DFT results

ordered In0.5Ga0.25Al0.25N in R3m, rhombohedral by r²SCAN+SOC => cell volume per atom 13.2 A^3/atom
Si2Te in Cmcm, orthorhombic, P = 4 GPa by r²SCAN+rVV10 => cell volume per atom 23.8 A^3/atom
Ga5PSb4 in R3m by PBEsol => cell volume per atom 26.8 A^3/atom
Ti4WNi3 in P4/mmm by PBEsol => cell volume per atom 13.7 A^3/atom
AlInGaBAs4 in Pm by HSE06 => cell volume per atom 21.6 A^3/atom
Ba2O in P4/nmm, tetragonal by optPBE-vdW => cell volume per atom 40.8 A^3/atom
SnAgY2 in P4/mmm, tetragonal by HSE06 => cell volume per atom 25.5 A^3/atom
Pt2Mo in Immm, orthorhombic, uniaxial [100] strain of -0.5% by HSE06 => cell volume per atom 14.9 A^3/atom; vs experimental value: unstrained Pt2Mo (Immm): volume 14.77 Å³/atom (diffraction)
SrNa2AsF in P4/mmm, tetragonal by MS2 => cell volume per atom 21.1 A^3/atom
TlYTe2 in R-3m, rhombohedral by PBEsol => cell volume per atom 32.9 A^3/atom
Mg3BN3 in P4/mmm, tetragonal, (001)-plane biaxial strain: +1% by LDA => cell volume per atom 10.7 A^3/atom; vs experimental value: unstrained Mg3BN3 (P63/mmc): volume 12.46 Å³/atom (diffraction)
NbAu in Cmme by PET-OMAD-S (machine-learned potential) => cell volume per atom 17.2 A^3/atom
Al5P2AsBi2 in I-4m2, tetragonal by LDA => cell volume per atom 24.3 A^3/atom
AgHSe in Aem2, orthorhombic by r²SCAN+D3(BJ) => cell volume per atom 20.0 A^3/atom
ordered CsNa1.5Li0.5Sb0.5As0.5 in Pm, monoclinic by PBEsol => cell volume per atom 33.9 A^3/atom
SnS2 in Fd-3m, cubic by PET-OMat-S (machine-learned potential) => cell volume per atom 24.2 A^3/atom